Computed values

Crystal	Space group	System	Method	Remark	Result	experimental value
marcasite-type OsP2	-	-	PBEsol	-	calculated band gap 0.8 eV	band gap = 1.2 eV (C18)
α-LaB3O6	-	under biaxial strain of -1.2% in the (001) plane	PBEsol	-	energy relative to the unstrained structure 1.950 meV per atom; direction-averaged in-plane stress σip (positive for tension) -2.283 GPa	-
rhombohedral LaY	R3m	at 4 GPa	PBEsol	-	density of electronic states g(E) within roughly 0.2 eV on either side of the Fermi level 1.314 states/eV per atom; relative enthalpy ΔH vs. the P-6m2 polymorph -49.31 meV per atom	-
rhombohedral CuInTe2	R-3m	-	PBE	-	lowest zone-center optical phonon frequency (negative if imaginary) 44.51 cm⁻¹	-
orthorhombic GeSi2O6	C222	uniaxial strain ∥ [100]: +1%, transverse dimensions constant	PBEsol	-	me* 0.54 mₑ	-
cubic W	Im-3m	-	PBE	-	bulk modulus 307 GPa	bulk modulus = 314 GPa (bcc)
cubic CuNi2O4	Fd-3m	-	WC	-	magnetization M 0.1 μB per atom	-
Sc4YInN6	Pm	-	LDA	-	me* 0.24 mₑ	-
cubic CSiO4	F-43m	-	r²SCAN	-	me* 0.66 mₑ	-
trigonal Pb6O	P-31c	-	TPSS	-	density of electronic states g(E) within roughly 0.4 eV on either side of the Fermi level 0.453 states/eV per atom	-
orthorhombic HfTi3O8	Cmmm	under biaxial strain of +1.5% in the (010) plane	WC	-	calculated Eg^dir 2.047 eV	-
rhombohedral BiCrO3	R32	-	PET-OMat-S (machine-learned potential)	-	bulk modulus 142 GPa	-
WCo3PtNi3	P-4m2	+2% uniaxial strain along [110], other dimensions held	CHGNet 0.3.0 (machine-learned potential)	-	energy relative to the unstrained structure 4.077 meV per atom; stress along the uniaxial loading direction (positive for tension) 5.325 GPa	-
trigonal LaScO3	P3m1	at 1.5 GPa	SCAN	-	calculated Eg^dir 4.213 eV	LaScO3 (Pnma) at ambient pressure: band gap = 6.0 eV (onset of optical conductivity)
Li2SiO3	Cmc21	-	PBE	-	G_VRH 51.36 GPa; Young's modulus E in the Hill approximation 125.0 GPa	-
GeSc2Se2Te2	-	2D sheet, +1% in-plane biaxial strain	PBEsol	-	density of electronic states g(E) within roughly 0.2 eV on either side of the Fermi level 0.284 states/eV per atom	-
tetragonal HfZrSi2O8	I-4	uniaxial strain ε = -2% along [001]	PBEsol	-	V/N 10 Å³/atom	-
hexagonal Ba2AgAuBi2	P-6m2	-	LDA	-	a-axis length 4.852 Å; length of lattice vector c 9.026 Å; calculated density 9.000 g/cm3; average nearest-neighbor distance ⟨dNN⟩ 3.063 Å; distance from silver to the closest atom in its first coordination shell 2.802 Å; distance from silver to the furthest atom in its first coordination sphere 2.802 Å	-
monoclinic Cd3HgZnTe5	Cm	-	Stillinger-Weber (force field)	-	lowest zone-center optical phonon frequency (negative if imaginary) 40.28 cm⁻¹	-
monoclinic Li2P3	C2/m	-	rev-vdW-DF2	-	me* 0.31 mₑ	-
rock-salt AgCl	Fm-3m	-	PBE+SOC	without LO-TO splitting	top zone-centre optical mode 99 cm⁻¹	highest zone-centre phonon = 105 cm⁻¹ (290 K, far-infrared reflection)
rhombohedral Nb2CN	R-3m	under biaxial strain of -0.75% in the (0001) plane	SevenNet-l3i5 (machine-learned potential)	-	V/N 11 Å³/atom	-
orthorhombic SrPbTiSnO6	Pmmm	-	LDA+U	-	calculated Eg^dir 2.592 eV	-
rhombohedral Al2PAs	R3m	-	B3LYP+D3(BJ)-ATM	-	calculated band gap 2.6 eV	-
orthorhombic Ga5AlP6	C222	under biaxial strain of -2.4% in the (001) plane	r²SCAN	without LO-TO splitting	top zone-centre optical mode 461 cm⁻¹	-
tetragonal HfZrO4	P-4m2	at 4 GPa	PBEsol	-	lowest zone-center optical phonon frequency (negative if imaginary) 117.8 cm⁻¹	-
Ba2ZrTiO6	Pmm2	+1.5% uniaxial strain along [001], other dimensions held	rigid-ion Morse (force field)	doubtful	energy relative to the unstrained structure 2.824 meV per atom; stress along the uniaxial loading direction (positive for tension) 4.231 GPa	-
high quartz (SiO2)	-	-	vdW-DF-C09	doubtful: it includes the strain energy of another functional's geometry	total energy with respect to the P21 structure -33.04 meV per atom	-
orthorhombic Nb3W3Al2	Pmm2	-	PET-MAD-S 1.6 (machine-learned potential)	without LO-TO splitting	top zone-centre optical mode 326 cm⁻¹	-
W2MoS6	-	2D sheet	rVV10	-	ionization potential (IP) 5.9 eV	-
ZrTiSi4	Amm2	+0.5% biaxial strain in the (001) plane	PBE	-	distance from titanium to the furthest atom in its first coordination sphere 2.800 Å; strain perpendicular to the (001) plane -0.402 %	-
cubic Ti3Mn	Pm-3m	-	PBEsol	-	V/N 15 Å³/atom	-